Calculated properties

According to HSE06, Al2Rh2Si (space group P-3m1) has an elastic stiffness c33 of 301.4 GPa, an elastic stiffness c44 of 93.89 GPa, a ν_H of 0.314, an isotropic aggregate V_P of 6.660 km s⁻¹, a speed of sound (shear waves, polycrystal) of 3.466 km s⁻¹ and a θ_D from the mean sound velocity of 472.0 K.
According to PBEsol, YbKS2 (space group P6_3/mmc) has an elastic stiffness c33 of 86.62 GPa, an elastic stiffness c44 of 28.14 GPa, a ν_H of 0.238, an isotropic aggregate V_P of 4.381 km s⁻¹, a speed of sound (shear waves, polycrystal) of 2.568 km s⁻¹ and a θ_D from the mean sound velocity of 293.3 K.
According to BLYP, CaNi3Si2 (space group P6/mmm) has an elastic stiffness c33 of 262.3 GPa, an elastic stiffness c44 of 70.04 GPa, a ν_H of 0.277, an isotropic aggregate V_P of 6.277 km s⁻¹, a speed of sound (shear waves, polycrystal) of 3.487 km s⁻¹ and a θ_D from the mean sound velocity of 470.8 K.
According to r2SCAN, CdKN3O6 (space group R3) has an elastic stiffness c33 of 46.21 GPa, an elastic stiffness c44 of 20.80 GPa, a ν_H of 0.339, an isotropic aggregate V_P of 4.079 km s⁻¹, a speed of sound (shear waves, polycrystal) of 2.015 km s⁻¹ and a θ_D from the mean sound velocity of 281.8 K.
According to PBEsol, NiCo2Mo (space group P4/mmm) has an elastic stiffness c33 of 410.9 GPa, an elastic stiffness c44 of 165.2 GPa, a ν_H of 0.293, an isotropic aggregate V_P of 6.740 km s⁻¹, a speed of sound (shear waves, polycrystal) of 3.644 km s⁻¹ and a θ_D from the mean sound velocity of 541.0 K.
At the r2SCAN level, AuPt4Mn5 (space group P4/mmm) (remark: not the ground state) shows an elastic stiffness c33 of 207.4 GPa, an elastic stiffness c44 of 94.26 GPa, a maximum local spin moment of 4.203 μ_B, a ν_H of 0.313, an isotropic aggregate V_P of 4.369 km s⁻¹ and a speed of sound (shear waves, polycrystal) of 2.281 km s⁻¹.
According to r2SCAN, Al2AgSe4 (space group P-42m) has an elastic stiffness c33 of 53.23 GPa, an elastic stiffness c44 of 14.42 GPa, a ν_H of 0.342, an isotropic aggregate V_P of 3.603 km s⁻¹, a speed of sound (shear waves, polycrystal) of 1.766 km s⁻¹ and a θ_D from the mean sound velocity of 200.9 K.
At the optB88-vdW level, Sn (space group P6_3/mmc) shows an elastic stiffness c33 of 69.81 GPa, an elastic stiffness c44 of 17.36 GPa, a ν_H of 0.242, a Vickers hardness (empirical model) of 3.085 GPa, an isotropic aggregate V_P of 3.380 km s⁻¹ and a speed of sound (shear waves, polycrystal) of 1.972 km s⁻¹. In experiments on Sn (I41/amd), the Poisson's ratio is 0.33 (293 K, annealed), the longitudinal speed of sound is 3.32 km/s (polycrystal, 295 K) and the transverse speed of sound is 1594 m/s (293 K). In experiments on Sn (body-centred tetragonal, I41/amd), the Vickers hardness is 5.2 kgf/mm².
At the PBEsol level, AlGa4Ir (space group I4/mcm) shows an elastic stiffness c33 of 237.2 GPa, an elastic stiffness c44 of 15.89 GPa, a ν_H of 0.363, an isotropic aggregate V_P of 4.293 km s⁻¹, a speed of sound (shear waves, polycrystal) of 1.992 km s⁻¹ and a θ_D from the mean sound velocity of 262.9 K.
According to LDA, NbF4 (space group I4/mmm) has an elastic stiffness c33 of 69.20 GPa, an elastic stiffness c44 of 23.59 GPa and a ν_H of 0.244.
According to PBEsol, Hf2CAs (space group P6_3/mmc) has an elastic stiffness c33 of 314.4 GPa, an elastic stiffness c44 of 157.8 GPa, a ν_H of 0.270, an isotropic aggregate V_P of 5.114 km s⁻¹, a speed of sound (shear waves, polycrystal) of 2.870 km s⁻¹ and a θ_D from the mean sound velocity of 381.9 K.
According to PBEsol, Ni5Sn2 (space group P4/mmm) (on the lattice of Pt5Sn2) has an elastic stiffness c33 of 54.76 GPa, an elastic stiffness c44 of 27.36 GPa, a ν_H of 0.177, an isotropic aggregate V_P of 2.884 km s⁻¹, a speed of sound (shear waves, polycrystal) of 1.807 km s⁻¹ and a θ_D from the mean sound velocity of 229.1 K.
According to r2SCAN, ordered In0.8Ga0.2N (space group I-4) has an elastic stiffness c33 of 197.0 GPa, an elastic stiffness c44 of 95.29 GPa, a ν_H of 0.314, a Vickers hardness (empirical model) of 9.623 GPa, an isotropic aggregate V_P of 5.879 km s⁻¹ and a speed of sound (shear waves, polycrystal) of 3.064 km s⁻¹.
At the PBEsol level, CuRuW (space group I4mm) (keeping the NbRuCu lattice) shows an elastic stiffness c33 of 363.7 GPa, an elastic stiffness c44 of 107.7 GPa and a maximum local spin moment of 0.193 μ_B.
At the r2SCAN level, Cd6TeS5 (space group P31m) shows an elastic stiffness c33 of 89.67 GPa, an elastic stiffness c44 of 13.93 GPa, a ν_H of 0.369, an isotropic aggregate V_P of 3.976 km s⁻¹, a speed of sound (shear waves, polycrystal) of 1.810 km s⁻¹ and a θ_D from the mean sound velocity of 202.7 K.
At the r2SCAN level, Al3CuSc2 (space group P3m1) shows an elastic stiffness c33 of 86.77 GPa, an elastic stiffness c44 of 74.02 GPa, a ν_H of 0.204, an isotropic aggregate V_P of 6.713 km s⁻¹, a speed of sound (shear waves, polycrystal) of 4.091 km s⁻¹ and a θ_D from the mean sound velocity of 517.0 K.
According to PBEsol, SiC (space group I-4) has an elastic stiffness c33 of 380.2 GPa, an elastic stiffness c44 of 182.5 GPa, a ν_H of 0.198, a Vickers hardness (empirical model) of 22.63 GPa, an isotropic aggregate V_P of 11.32 km s⁻¹ and a speed of sound (shear waves, polycrystal) of 6.946 km s⁻¹. Experimentally, SiC (4H, P63mc) has a Poisson's ratio of 0.14. Experimentally, SiC (P63mc) has a Vickers hardness of 23.4 GPa (ceramic, pressureless sintered Regular Hexoloy, residual porosity, density 3.152 g/cm3, 1 kg load indentation). Experimentally, SiC (phase not stated) has a longitudinal speed of sound of 11.94 km/s (typical polycrystalline ceramic, density 3.16 g/cm3) and a transverse speed of sound of 7.5 km/s (ceramic, 298 K, hot-pressed).
According to r2SCAN, In2CN2O2 (space group P-3m1) has an elastic stiffness c33 of 231.7 GPa, an elastic stiffness c44 of 12.77 GPa, a ν_H of 0.431, an isotropic aggregate V_P of 5.551 km s⁻¹, a speed of sound (shear waves, polycrystal) of 1.931 km s⁻¹ and a θ_D from the mean sound velocity of 281.3 K.
At the PBEsol level, Hf4Mn (space group I4/m) shows an elastic stiffness c33 of 247.8 GPa, an elastic stiffness c44 of 44.69 GPa, a ν_H of 0.327, an isotropic aggregate V_P of 3.705 km s⁻¹, a speed of sound (shear waves, polycrystal) of 1.881 km s⁻¹ and a θ_D from the mean sound velocity of 235.2 K.
At the PBEsol level, LiPtZr3Hf3 (space group R3) shows an elastic stiffness c33 of 118.9 GPa, an elastic stiffness c44 of 39.42 GPa, a ν_H of 0.430, an isotropic aggregate V_P of 3.538 km s⁻¹, a speed of sound (shear waves, polycrystal) of 1.242 km s⁻¹ and a θ_D from the mean sound velocity of 155.6 K.
At the r2SCAN level, BiCsS2 (space group R3m) (keeping the RbBiS2 lattice) shows an elastic stiffness c33 of 93.22 GPa, an elastic stiffness c44 of 30.64 GPa, a ν_H of 0.304, an isotropic aggregate V_P of 3.841 km s⁻¹, a speed of sound (shear waves, polycrystal) of 2.038 km s⁻¹ and a θ_D from the mean sound velocity of 220.7 K.
At the PBEsol level, Pd8Li (space group I4/mmm) shows an elastic stiffness c33 of 225.3 GPa, an elastic stiffness c44 of 90.55 GPa, a ν_H of 0.340, an isotropic aggregate V_P of 4.845 km s⁻¹, a speed of sound (shear waves, polycrystal) of 2.386 km s⁻¹ and a θ_D from the mean sound velocity of 329.0 K.
According to vdW-DF-cx, Sc2CF2 (space group P-3m1) has an elastic stiffness c33 of 31.87 GPa, an elastic stiffness c44 of 42.53 GPa, a ν_H of 0.174, an isotropic aggregate V_P of 5.915 km s⁻¹, a speed of sound (shear waves, polycrystal) of 3.715 km s⁻¹ and a θ_D from the mean sound velocity of 522.3 K.
At the r2SCAN level, Sn2TiO6 (space group P-31m) (keeping the ZrSn2O6 lattice) shows an elastic stiffness c33 of 209.9 GPa, an elastic stiffness c44 of 114.0 GPa, a ν_H of 0.233, an isotropic aggregate V_P of 6.919 km s⁻¹, a speed of sound (shear waves, polycrystal) of 4.081 km s⁻¹ and a θ_D from the mean sound velocity of 583.7 K.